crystal & space group & system & functional & remark & result & observed \\
\hline
Al$_2$NP & P3m1, trigonal & under biaxial strain of -1% in the (0001) plane & SevenNet-l3i5 (machine-learned potential) & - & energy difference ΔE with respect to the unstrained lattice 1.945 meV/atom; average of the two in-plane principal stresses (tension taken as positive) -2.159 GPa & - \\
Mg4I5Br3 & - & sheet, +3% biaxial strain in its plane & HSE06@PBE & - & ionization energy 7.35 eV & - \\
Bi2RuFeO6 & R3 & - & PBE+U & - & calculated E$_g$ 0.00 eV & - \\
ordered In$_{0.25}$Ga$_{0.75}$Sb & P$\bar{4}$3m, cubic & - & B3LYP & doubtful: the run may have ended in a false, metastable or unconverged electronic or spin state & calculated minimum direct energy gap 0.631 eV & In0.25Ga0.75Sb (alloy, F-43m): band gap 0.5 eV (polycrystal, 300 K, electrical and optical) \\
InNi$_3$ & I4/mmm, tetragonal & lattice fixed to that of TaNi$_3$ & PBEsol & - & direction-averaged resistivity scaling figure of merit (ρ$_{0λ}$) 7.761 10⁻¹⁶ Ω m²; ρλ figure of merit for basal-plane transport 8.226 10⁻¹⁶ Ω m²; product of resistivity and electron mean free path along the c direction 6.972 10⁻¹⁶ Ω m² & - \\
LuScTa$_2$O$_8$ & Cm, monoclinic & - & PBEsol & - & cell volume per atom 12.8 Å³ per atom & - \\
MgSi$_2$ & R$\bar{3}$m, rhombohedral & under uniaxial strain of +1.6% in the [0001] direction & PBEsol & - & lattice parameter a 3.708 Å; unit cell dimension c 14.50 Å; crystal density 2.323 g/cm^3; average nearest-neighbour interatomic distance 2.537 Å; shortest Si–neighbor distance in the first coordination shell 2.372 Å; largest Si–ligand distance in the first coordination shell 2.372 Å & - \\
mercury sulfide (HgS) & F$\bar{4}$3m, cubic & lattice fixed to that of HgSe & LDA & - & aggregate compressional wave velocity V$_P$ 2.957 km/s; transverse wave speed c$_T$ in a polycrystalline solid 1.685 km/s; Debye temperature derived from elastic moduli 183.7 K & unstrained HgS (cinnabar, P3121): longitudinal speed of sound 2.4 km/s, transverse speed of sound 1.27 km/s; unstrained HgS (phase not stated): Debye temperature 152 K (calorimetric, extrapolated to 0 K) \\
PbCdSSe & R3m, rhombohedral & - & PBEsol & - & cell volume per atom 23.9 Å³ per atom & - \\
ordered Sn$_{0.2}$Si$_{0.8}$C & R3m, rhombohedral & under biaxial strain of -0.75% in the (10$\bar{1}$0) plane & GFN1-xTB (tight binding) & - & calculated minimum direct energy gap 2.568 eV & - \\
ordered WS$_{1.5}$Te$_{0.5}$ & Imm2, orthorhombic & under uniaxial strain of -0.5% in the [100] direction & PBE+D3(BJ) & - & hole eff. mass (directional harmonic avg.) 1.306 m0; energy difference ΔE with respect to the unstrained lattice 0.342 meV/atom; uniaxial stress (+ tensile, − compressive) -1.053 GPa & - \\
PbAs$_2$O$_6$ & P$\bar{3}$1m, trigonal & - & PBE & - & cell volume per atom 13.2 Å³ per atom & - \\
Pt3IrAl4 & R3 & - & PBE & doubtful: it includes the strain energy of another functional's geometry & enthalpy of formation -0.93 eV/atom & - \\
BiSbTe$_3$ & Pmc2$_1$, orthorhombic & under biaxial strain of +1.6% in the (001) plane & PBE+D3 & - & calculated E$_g$ 0.38 eV & - \\
SnSc2Te4 & - & sheet & PBEsol & - & electron affinity (EA) 4.59 eV & - \\
Ga2AlP3 & P3m1 & - & PBEsol & - & calculated minimum direct energy gap 1.879 eV & - \\
α-Zr & P63/mmc & - & WC & - & cell volume per atom 22.6 Å³ per atom & volume 23.28 Å³/atom (diffraction) \\
NbTeF$_2$ & P4/mmm, tetragonal & - & PBEsol & - & cell volume per atom 22.0 Å³ per atom & - \\
ZrTiGe2 & Pmmn & at 6 GPa & r2SCAN & - & mean density of states in a window of roughly ±0.2 eV centred on E$_F$ 0.335 states/eV per atom & - \\
GeSi2 & Cm & +2% uniaxial strain along [010] & GFN1-xTB (tight binding) & - & energy difference ΔE with respect to the unstrained lattice 3.078 meV/atom; uniaxial stress (+ tensile, − compressive) 2.145 GPa & - \\
ordered AlSe$_{0.5}$S$_{0.5}$ & R3m, rhombohedral & - & r²SCAN+rVV10 & - & average electron effective mass 0.50 m0 & - \\
Ta3NbCo8 & R3m & spins ferromagnetic & r2SCAN & - & magnetization M 1.04 μB per atom & - \\
Fe4PtNi3 & C2/m & - & PBEsol & - & mean density of states in a window of roughly ±0.2 eV centred on E$_F$ 0.617 states/eV per atom; spin polarization near the Fermi level -39.69 %; maximum spin magnetic moment on a single atom 2.623 μB & - \\
magnesium oxide (MgO) & R$\bar{3}$m, rhombohedral & - & PBE & - & hole eff. mass (directional harmonic avg.) 1.522 m0 & - \\